Computed values

(100)-oriented KCd2F5 surface (Immm), film thickness 8.7 Å / SevenNet-0 (machine-learned potential) / surface energy γ 0.4 J/m2
InSbNb2O8 (C2) / DFT (PBEsol) / hole effective mass (harmonic mean over directions) 1.181 m_e
(001)-oriented CsAuSe3 surface (C2/c), film thickness 10.6 Å / hybrid DFT (HSE06) / conduction band minimum below the vacuum level 3.1 eV
Al5P2Sb3 (R3m) / hybrid DFT (HSE06) / calculated largest gap near E_F 1.059 eV / calculated ε(lowest unoccupied) − ε(highest occupied) 1.059 eV
Mg5Sc6Al (Cmmm), neutral scandium vacancy (next to 2 Al, 6 Mg and 6 Sc), 36-atom host supercell / DFT (LDA) / density of states within about 0.4 eV of the Fermi energy 1.022 states/eV per atom
(001)-oriented K2TlCl3 surface (Immm), film thickness 13.3 Å / r²SCAN+D3(BJ)-ATM / conduction band minimum below the vacuum level 0.9 eV
chalcopyrite magnesium silicon phosphide, iron atom occupying a silicon lattice site, on 1 of 10 sublattice sites / M06-2X / calculated largest gap near E_F 3.982 eV / calculated ε(lowest unoccupied) − ε(highest occupied) 3.982 eV [measured: undoped MgSiP2 (chalcopyrite, I-42d): band gap = 2.34 eV (UV-vis-NIR transmittance)]
La3In3Ga (P-1), neutral N interstitial, 28-atom cell, from the pure elements / PET-MAD-S 1.6 (machine-learned potential) / formation energy E_f -1.6 eV